Computed values

Formula; Symmetry; System; experiment; Theory; Theoretical smallest direct gap [eV]
Zn5S4Te; I-4m2; -1.5% biaxial strain in the (001) plane; -; LDA; 1.122
Ba2LaNbO6; C2/m; -; -; HSE06@PBE; 5.137
SnSi3Ge4; I-42m; -; -; HSE06@PBE; 1.038
HfTi3O8; C222; +3% biaxial strain in the (100) plane; -; LDA; 2.276
InGa2AlO6; R3; -4.5% biaxial strain in the (0001) plane, other dimensions held; -; LDA; 3.519
rock-salt KI; -; at 1.5 GPa; KI (rocksalt, Fm-3m) at ambient pressure: band gap 6.2 eV; HSE06@PBE; 5.069
WMoSe4; Pmma; +2% biaxial strain in the (100) plane; unstrained WMoSe4 (alloy, P63/mmc): smallest direct gap 1.6 eV (80 K, reflectance); r2SCAN+rVV10; 1.295
PbCd5S3Se3; Cm; +1.5% shear strain between [100] and [010]; -; HSE06@PBE; 2.078